Computed values

We ran PBE on a sheet of TiVO4 (+0.75% uniaxial strain in its plane, at right angles to a shortest lattice vector) and found that its net spin moment is 0.17 μB/atom.
We ran MACE-MPA-0 (machine-learned potential) on platinum monosilicide (Pm-3m, #221) and found that its ΔE (vs. Pnma phase) is 467.4 meV atom⁻¹.
We ran PBEsol on InPt (Pm-3m, #221) (remark: without LO-TO splitting) and found that its ω_max(Γ) is 129 cm-1.
We ran PBEsol on HfSiO4 (F-43m) (at 1.5 GPa) (remark: doubtful) and found that its lowest Γ-point phonon frequency excluding acoustic modes (imaginary reported as negative) is -41.69 cm-1.
We ran PBE+D3 on Br6K2PbSn (P4/mmm, #123) (pressurized to 2 GPa) and found that its m_h* (harmonic average over directions) is 0.048 m_e.
When Ni2PbZn (Fm-3m, #225) (keeping the Ni2ZnGe lattice) is calculated with PET-OMat-S (machine-learned potential), the Hill shear modulus is 48.88 GPa, the polycrystalline Young's modulus (Hill) is 138.7 GPa, the C11 is 310.2 GPa, the C12 is 270.8 GPa, the C44 is 88.35 GPa and the ν (Hill average) is 0.419.
When AgPt6Zn (P4/mmm, #123) (+1% uniaxial strain parallel to [100]) is calculated with PBEsol, the near-Fermi-level density of states (DOS, window half-width ≈ 0.2 eV) is 0.781 states/eV per atom, the strain energy per atom is 0.626 meV atom⁻¹ and the uniaxial normal stress (compression negative) is 1.366 GPa.
When FeMnNi6 (P4/mmm, #123) (+0.8% (001) biaxial strain) is calculated with PBE, the cell length a is 5.068 Å, the c is 3.529 Å, the density is 8.480 g/cm³, the average nearest-neighbor distance is 2.507 Å, the shortest Fe–neighbor distance in the first coordination shell is 2.500 Å and the maximum distance from Fe to its first-shell neighbors is 2.534 Å.
We ran HSE06@PBE on cesium strontium chloride (Cm, #8) and found that its calculated smallest direct gap is 6.594 eV.
When elemental selenium (P3_121, #152) ((0001) plane strained biaxially by +3%, remaining dimensions unchanged) is calculated with PBE+D3(BJ), the electron effective mass is 0.14 m_e.
When Cd3In2SiO8 (Cm) (-2% biaxial strain in the (100) plane) is calculated with PBE (remark: doubtful), the m_h* (harmonic average over directions) is 3.518 m_e.
We ran PBE on Ga3Ni5 (Cmmm, #65) (+1% uniaxial strain parallel to [100]) and found that its cell length a is 6.845 Å, its b-axis lattice constant is 7.522 Å, its c is 3.735 Å, its density is 8.681 g/cm³, its average nearest-neighbor distance is 2.476 Å and its shortest Ga–neighbor distance in the first coordination shell is 2.422 Å. Measurements on Ga3Ni5 (Cmmm) find a = 6.72, b = 7.53, c = 3.77 Å (diffraction, on the paper's own axes).